Crystal & Space group & Case & expt. & Theory & Remark & Highest phonon wavenumber at q = 0 (without LO–TO splitting) [cm-1] \\
\hline
RhCu4Al3 & P3m1 & - & - & PBEsol & without LO-TO splitting & 373 \\
NaCl-type CdS & - & +0.5% biaxial strain in the (110) plane & CdS (F-43m): highest zone-centre phonon 246 cm⁻¹ (film, 4.1 nm, 100 K, in situ resonant Raman) & r2SCAN & without LO-TO splitting & 139 \\